DFT results

r2SCAN+SOC gives Rh₅Ge₃ (space group Cmmm) a formation energy per atom of -0.41 eV atom⁻¹.
PBEsol predicts that C49 zirconium disilicide (-2% biaxial strain in the (001) plane) has an average volume per atom of 15.9 Å³/atom. When unstrained ZrSi2 (Cmcm) is measured, the volume is 16.79 Å³/atom (diffraction).
HSE06 predicts that Lu₂CuO₄ (space group Cmce) has a formation energy per atom of -2.55 eV atom⁻¹.
HSE06 gives RuCu2 (space group Immm) a density of states within about 0.2 eV of the Fermi energy of 0.595 states/eV per atom and a mean carrier speed at the Fermi energy of 5.644 10⁵ m/s.
r2SCAN gives Cd2SnPbGe2P2As2 (space group P1) (-1.6% biaxial strain in the (100) plane) (remark: without LO-TO splitting) a top zone-centre optical mode of 320 cm-1.
PET-OMat-S (machine-learned potential) gives NiTe₅ (space group P2/m) an average volume per atom of 29.2 Å³/atom.
r2SCAN+D3(BJ) gives WSTe (space group P3̄m1) (+2.4% biaxial strain in the (0001) plane) an ε_zz (z normal to the (0001) plane) of -0.971 %.
PET-MAD-S 1.6 (machine-learned potential) gives InAlS₂ (space group C2/c) (on the lattice of InAlSe2) (remark: without LO-TO splitting) a top zone-centre optical mode of 480 cm-1.
MS-B86bl predicts that IrGe (space group Pnma) (on the lattice of IrSi) has a theoretical E_g of 0.00 eV. Experiment gives unstrained IrGe (Pnma) a band gap of 0 eV (a metal, no gap).
PBEsol predicts that trimanganese silicide (space group Pm3̄n) has a crystallographic density D_x of 7.550 g/cm^3, a ⟨d_NN⟩ of 2.262 angstrom, a cell length a of 4.394 angstrom and a mean distance between the manganese site and the 14 closest atoms of 2.553 angstrom. In experiments on Mn3Si (high temperature form), the density is 6.6 g/cm³ (pycnometry).
r2SCAN gives TiRhAl₂ (space group P4/mmm) a density of states within about 0.2 eV of the Fermi energy of 0.633 states/eV per atom, a mean carrier speed at the Fermi energy of 3.604 10⁵ m/s, a Hill-averaged shear modulus G_H of 84.35 GPa, an aggregate Young's modulus Y (VRH) of 213.6 GPa, a single-crystal elastic constant C11 of 267.4 GPa and a single-crystal elastic constant C12 of 80.17 GPa.
PET-MAD-S 1.6 (machine-learned potential) predicts that Pt₆CdAg₃ (space group Pm) has an aggregate shear-wave velocity V_S of 1.753 km s⁻¹ and a Debye temperature (elastic) of 232.8 K.